Crystal; Space group; Case; Method; Directionally averaged lattice contribution to the thermal conductivity at 300 K (MLFF + BTE) [W/mK]; Lattice contribution to the thermal conductivity at 300 K, maximum over all directions (Boltzmann transport, machine-learnt potential) [W/mK]; Boltzmann-transport lattice thermal conductivity κl along the poorest-conducting direction at 300 K from a machine-learned force field [W/mK]; Ratio of κL along the most conductive direction to that along the least conductive at 300 K (Boltzmann transport, ML interatomic potential); κL,avg (300 K, isotopically pure, BTE, MLIP) [W/mK]; Average phonon linewidth-to-frequency ratio at 300 K from the Boltzmann transport equation with a machine-learned interatomic potential [%]; experiment
CaAsN; Pnma; temperature: 300; Boltzmann equation in PET-MAD, on a structure that the potential relaxed and DFT didn't; 2.81; 3.61; 2.38; 1.52; 2.82; 3.3; -
LaThN2I; I4mm; temperature: 300; Boltzmann equation in PET-MAD, on a structure that the potential relaxed and DFT didn't; 7.76; 10.80; 1.68; 6.43; 7.76; 1.3; -
CuGaO2; R-3m; temperature: 300, grain: 20; Boltzmann equation in PET-MAD, on a structure that the potential relaxed and DFT didn't; 25.43; 39.22; 18.54; 2.12; 25.92; 2.0; -
CuBTe2; I-42d; temperature: 300; Boltzmann equation in PET-OMAD (on a structure that the potential relaxed and DFT didn't); 11.60; 11.80; 11.2; 1.05; 12.20; 0.6; -
La2UO6; P-3m1; temperature: 300; Boltzmann equation in PET-OMat, on a structure that the potential relaxed and DFT didn't; 4.32; 4.46; 4.03; 1.11; 4.33; 3.3; -
pyrite-type RuTe2; -; temperature: 300; Boltzmann equation in PET-MAD, on a structure that the potential relaxed and DFT didn't; 13.74; 13.74; 13.74; 1.00; 15.16; 0.3; -
BiPO4; P21/c; temperature: 300; Boltzmann equation in PET-MAD, on a structure that the potential relaxed and DFT didn't; 1.34; 1.52; 1.21; 1.25; 1.34; 4.8; -
Ba3SiO; Pnma; temperature: 300; Boltzmann equation in PET-MAD, on a structure that the potential relaxed and DFT didn't; 1.32; 1.51; 1.22; 1.24; 1.32; 5.2; thermal conductivity = 1 W/(m K) (polycrystal, 87% dense, 300 K, less the electrons' part, laser flash)